Q: What does PET-OMAD-S (machine-learned potential) give for MoAs2 (molybdenum diarsenide) [C2/m, No. 12]?
A: The volume is 16.5 Å³/atom.
Measurements on MoAs2 (C2) find a volume of 16.77 Å³/atom (diffraction).

Task: estimate the DFT-PBEsol result for NbRh [P2/m, No. 10].
Answer: volume 15.4 Å³/atom
Experimentally, NbRh (P4/mmm) has a volume of 15.38 Å³/atom (diffraction).

Q: What does DFT-r2SCAN give for Ir5RhSi4 [C2/m, No. 12] ((001)-plane biaxial strain: +2.4%) (remark: without LO-TO splitting)?
A: The highest zone-center phonon frequency is 450 cm-1.

Q: What does PET-OMat-S (machine-learned potential) give for AgAl4Si [P4/mmm, No. 123]?
A: The shear modulus (Hill average) is 24.78 GPa, the Young's modulus (Hill average) is 67.19 GPa, the elastic constant C11 is 111.7 GPa, the elastic constant C12 is 55.39 GPa, the elastic constant C13 is 60.60 GPa and the elastic constant C33 is 122.8 GPa.

Q: What does PBEsol+DMFT give for MoIr [P4/mmm, No. 123] (fixed VIr cell)?
A: The largest lasting moment of a d shell in the paramagnet is 0.044 μB, the largest instantaneous moment of a d shell is 1.736 μB and the mass enhancement of the quasiparticles is 1.073.

Task: estimate the PBEsol+DMFT result for NaSrRhF6 [P312].
Answer: largest lasting moment of a d shell in the paramagnet 0.000 μB and largest instantaneous moment of a d shell 0.781 μB

Task: estimate the TPSS result for HfZrMo2 [P4/mmm].
Answer: volume 18.2 Å³/atom

Task: estimate the DFT-HSE06 result for K2CoF2Br2 [C2/m] (+2% biaxial strain in the (001) plane).
Answer: lowest optical phonon at the zone centre (negative if imaginary) 58.37 cm⁻¹